Calculated properties

At the r2SCAN level, Zn₆CdSnSe₈ [#111] (remark: doubtful: the gap is so narrow that the bands may be inverted) shows a hole effective mass (harmonic mean over directions) of 0.678 m_e.
At the PET-MAD-S 1.6+D3(BJ) (machine-learned potential) level, ordered Mg₀.₅Hg₀.₂₅Zn₀.₂₅S [#160] shows a bulk modulus K of 63 GPa.
According to r²SCAN+rVV10, Pb₂Tl₂S₃ [#12] (+2% (001) biaxial strain) (remark: without LO-TO splitting) has a highest-frequency Γ mode without LO–TO splitting of 247 cm⁻¹.
At the LDA level, ordered Sn₀.₃₇₅Ge₀.₆₂₅ [#25] (remark: doubtful: it includes the strain energy of another functional's geometry) shows a heat of formation of 0.06 eV/atom.
At the PBEsol level, HgAu₂SiS₃Se [#8] (remark: doubtful: it relaxed to a cell whose proportions differ from the given one's by over 8%) shows a hole effective mass (harmonic mean over directions) of 0.350 m_e, an isotropic shear modulus μ (Hill approximation) of 9.31 GPa, a polycrystalline Young's modulus (Hill) of 25.55 GPa, a Poisson's ratio from the Hill-averaged bulk and shear moduli of 0.372 and a longitudinal sound velocity v_l (polycrystalline) of 2.470 km s⁻¹.
According to HSE06, GaNiLa₂ [#123] has a mean atomic volume of 24.6 A^3/atom.
At the HSE12s level, ErSeF [P4/nmm] shows a magnetic moment per atom of 0.98 Bohr magnetons per atom.
At the LDA level, zinc-blende Si₀.₅Ge₀.₅ [#216] shows a heat of formation of 0.02 eV/atom.
At the r2SCAN level, Zn₂Pt₂Ge [#164] shows a room-temperature resistivity of 18.1 μΩ cm.
At the r2SCAN level, Al₃GaIn₂P₆ [#156] (remark: without LO-TO splitting) shows a highest-frequency Γ mode without LO–TO splitting of 461 cm⁻¹.
At the rVV10 level, polar orthorhombic zirconium(IV) oxide (-0.5% (010) biaxial strain) shows a calculated minimum direct band gap of 4.025 eV. Experiment gives unstrained ZrO2 (monoclinic, P21/c) a smallest direct gap of 5.3 eV (electron energy loss spectroscopy).
According to PET-OMAD-S (machine-learned potential), ordered Mg₀.₆Zn₀.₄O [#166] (-0.8% (0001) biaxial strain) has a mean atomic volume of 9.4 A^3/atom.
According to optB88-vdW, Zr₂HfS₂Se₂Te₂ [#8] has a density of states within about 0.2 eV of the Fermi energy of 0.152 states/eV per atom.
According to r2SCAN, ScInO₂ [#166] (remark: without LO-TO splitting) has a highest-frequency Γ mode without LO–TO splitting of 607 cm⁻¹.
At the PBEsol level, SnCuPd₂ [#139] (-4.5% (010) biaxial strain) shows a lowest optical phonon frequency at Γ (imaginary shown as negative) of 105.3 cm⁻¹.
At the PBEsol level, GaCuIrMg [#216] shows a calculated bandgap of 0.00 eV.